r²SCAN run on HfZr3Fe8 [R3m] finished: atomic volume = 14.8 Å³/atom
r2SCAN+D4 run on BiSI [Pmmn] finished: conduction-band density of states effective mass = 1.18 m_0, smallest vertical gap to the next band up among states near the conduction band edge = 0.00 eV, smallest principal value of the conduction-band effective mass tensor = 0.09 m_0, maximum directional electron effective mass = 2.81 m_0, splitting between the lowest and next conduction bands at the conduction band minimum = 0.00 eV, m*_DOS,h = 2.90 m_0
r²SCAN run on cubic RuTe2 finished: static εr = 24.3
r²SCAN run on RbNaBr2 [R-3m] finished: magnetization M = 0.00 μB/atom
r²SCAN run on YAl [Cmcm] finished: magnetization M = 0.20 μB/atom
HSE run on Na3HTe [P63/mmc] finished: calculated energy gap = 3.41 eV
r2SCAN+rVV10 run on LiIn2Se3I [Cm] (remark: without LO-TO splitting) finished: highest phonon wavenumber at q = 0 (without LO–TO splitting) = 345 cm-1
GGA-PBEsol run on YPd2Be3 [Pmmm] finished: density ρ = 6.75 g/cc, D(EF) = 0.44 per eV per atom
r2SCAN+rVV10 run on AuAlGeS4 [I-4] finished: magnetization M = 0.00 μB/atom
r2SCAN+rVV10 run on MgIn2Te4 [I-42m] finished: me* = 0.16 m_0
HSE run on Ag3HgAsO4 [P1] finished: calculated energy gap = 1.94 eV
DD-r2SCANH with spin-orbit coupling run on HgAs2O6 [P-31m] finished: difference between the lowest direct and fundamental band gaps (E_dir − Eg) in DD-r2SCANH = 0.86 eV
HSE06 with spin-orbit coupling run on TlAlS2 [I-4m2] finished: Eg,dir − Eg (HSE06+SOC) = 0.91 eV, spin–orbit lowering of the HSE06 gap Eg = 0.36 eV
HSE run on Cd2P3Cl [C2/c] finished: calculated energy gap = 1.92 eV [experiment: band gap 1.87 eV (powder)]
HSE run on Zn4TeS3 [P-43m] finished: calculated energy gap = 2.29 eV
r²SCAN run on BaGeF6 [R-3m] finished: calculated minimum vertical gap between the valence and conduction bands = 6.99 eV